With HSE06@PBE, we obtain for Ga3PAsSb in Imm2, No. 44 a calculated minimum direct band gap of 1.003 eV.
Calculations on Cu3PSb in Pmm2, No. 25 with PET-OMat-S (machine-learned potential) yield a formation energy per atom of 0.1 eV/atom.
With DFT-PBEsol, we obtain for Ca2TiSnO6 in P4/mmm, No. 123 (remark: without LO-TO splitting) a top zone-centre optical mode of 826 1/cm.
Calculations on Pb2TiSnO6 in Fm-3m (+3% uniaxial strain along [001], other dimensions held) with TPSS yield a calculated energy gap of 2.4 eV.
Calculations on ScGa3O6 in R3 with DFT-PBEsol yield a lattice parameter a of 5.135 Å, a c of 13.78 Å, a density of 5.540 g/cm³ and a mean nearest-neighbour (NN) spacing of 1.964 Å.
With DFT-PBEsol, we obtain for Ba2ZrTiO6 in P4/mmm, No. 123 (at 12 GPa) (remark: doubtful) a hole conductivity effective mass (directional harmonic mean) of 1.129 mₑ.
With DFT-PBE, we obtain for HfSc3N4 in Pm-3m (-1.5% uniaxial strain along [001]) a volume per atom of 11 Å^3/atom.
With PBE+D3, we obtain for ceria (CeO2) in Fm-3m, No. 225 (+1.5% biaxial strain in the (111) plane) a volume per atom of 14 Å^3/atom. In the lab, unstrained CeO2 (Fm-3m) shows a volume of 13.19 Å³/atom (295 K, diffraction).
Calculations on trigonal Se in P3221 with PBE+D3(BJ) yield a volume per atom of 24 Å^3/atom. As measured, it has a volume of 27.26 Å³/atom (diffraction).
With MACE-MPA-0 (machine-learned potential), we obtain for AuCu5I6 in P3m1 a formation energy per atom of -0.2 eV/atom.
With DFT (LDA), we obtain for ordered W0.5Mo0.5Te2 in P-6m2, No. 187 (+1.5% biaxial strain in the (0001) plane) an energy difference ΔE with respect to the unstrained lattice of 5.853 meV atom⁻¹ and an average in-plane normal stress (+ tensile, − compressive) of 2.539 GPa.
With DFT-r2SCAN, we obtain for InAl2GaAs3Sb in Cm, No. 8 (Cm order with 54% unlike pairs) a volume per atom of 26 Å^3/atom.
With DFT-PBE, we obtain for ordered Hg0.5Zn0.5Te in P-4m2, No. 115 (-3% uniaxial strain along [001]) an energy difference ΔE with respect to the unstrained lattice of 2.751 meV atom⁻¹ and an applied uniaxial stress (σ > 0 for tension) of -0.825 GPa.
Calculations on PbTa2O6 in Pnma (+1.6% uniaxial strain along [001]) with DFT-PBEsol (remark: doubtful) yield a hole conductivity effective mass (directional harmonic mean) of 0.920 mₑ.
Calculations on ordered In0.25Ga0.75Sb in Amm2, No. 38 (at 4 GPa) with DFT-PBE yield a calculated energy gap of 0.0 eV. In the lab, In0.25Ga0.75Sb (alloy, F-43m) at ambient pressure shows a band gap of 0.5 eV (polycrystal, 300 K, electrical and optical).
Calculations on LaAlGe in P-6m2, No. 187 with PBEsol+SOC (remark: doubtful) yield a DOS within ~0.2 eV of E_F of 0.220 states/eV per atom.
With DFT-PBE, we obtain for Sc2InN3 in I4/mmm, No. 139 (-1.5% biaxial strain in the (001) plane, other dimensions held) a lowest optical-branch frequency at the BZ center (negative for an imaginary mode) of 135.3 1/cm.
With DFT-PBE, we obtain for ordered Hf0.5Zr0.5O2 in I41/a, No. 88 (+4.5% biaxial strain in the (001) plane, other dimensions held) a calculated energy gap of 3.6 eV.
With MACE-MPA-0 (machine-learned potential), we obtain for CdZn5Te6 in C222 a formation energy per atom of -0.3 eV/atom.
With DFT-PBEsol, we obtain for Fe2RuNi in P2/m (remark: doubtful) a spin polarization near the Fermi level of 5.28 %.
With DFT-PBEsol, we obtain for In3AuSn in Cm, No. 8 a density of 8.935 g/cm³, a mean nearest-neighbour (NN) spacing of 2.914 Å, a lattice parameter a of 6.287 Å, a lattice constant b of 3.691 Å, a c of 10.75 Å and a β (conventional cell) of 100.5 deg.
With DFT-PBE, we obtain for ReO3-type WO3 (-1% biaxial strain in the (001) plane) an energy difference ΔE with respect to the unstrained lattice of 5.865 meV atom⁻¹ and an average in-plane normal stress (+ tensile, − compressive) of -6.987 GPa.
Calculations on In4C2Ge in R3m, No. 160 (at 8 GPa) with rev-vdW-DF2 (remark: doubtful: the average over energy may be far from the value at the Fermi level itself, and can even change the other way) yield a DOS within ~0.2 eV of E_F of 0.341 states/eV per atom.
With GFN1-xTB (tight binding), we obtain for Ir a volume per atom of 15 Å^3/atom. As measured, it has a volume of 14.15 Å³/atom (diffraction).
With DFT-PBEsol, we obtain for ordered K0.5Na1.5Ga3 in I4mm, No. 107 (+1.5% biaxial strain in the (001) plane) a calculated energy gap of 0.0 eV.
With DFT-PBE, we obtain for InBPSb in P3m1, No. 156 (remark: doubtful: the gap is so narrow that the bands may be inverted) a hole conductivity effective mass (directional harmonic mean) of 0.138 mₑ.
With DFT-PBEsol, we obtain for an ultrathin sheet of PtS2 (+1% biaxial strain in its plane) an ionization energy of 6.3 eV.
Calculations on HfNbO4 in P4/mmm, No. 123 with DFT-PBE yield a formation energy per atom of -2.8 eV/atom.
Calculations on ordered NiS0.5Se0.5 in P-6m2, No. 187 with DFT-PBEsol yield a DOS within ~0.2 eV of E_F of 0.622 states/eV per atom and an average electron speed at the Fermi level of 3.846 10⁵ m/s.
Calculations on HfCoVSi2 in I-4m2, No. 119 (on the lattice of HfCoNiSi2) with DFT-PBEsol yield a D(E_F) of 0.848 states/eV per atom, a spin polarization near the Fermi level of -1.72 % and a largest atomic spin magnetic moment of 0.899 Bohr magnetons.
With DFT-PBE, we obtain for CoW3 in Fm-3m, No. 225 (remark: doubtful: it includes the strain energy of another functional's geometry) a formation energy per atom of 0.3 eV/atom.
Calculations on InAlAsBi in Pmm2, No. 25 with DFT-PBE yield a density of 5.678 g/cm³, a mean nearest-neighbour (NN) spacing of 2.647 Å, a lattice parameter a of 4.396 Å, a lattice constant b of 4.476 Å, a c of 6.326 Å and a ⟨d_NN⟩ (Bi site, 4-fold coordination) of 2.820 Å.